Simulation summary

Q: What does revPBE give for OsNaO3 in #62?
A: The B_0 is 145 GPa.
When it is measured, the bulk modulus is 152 GPa (orthorhombic perovskite, synchrotron XRD compression to 41 GPa).

Q: What does vdW-DF2 give for Ir2Nd in #227?
A: The average volume per atom is 20.6 Å^3/atom.
In the lab, it shows a volume of 18.33 Å³/atom (diffraction).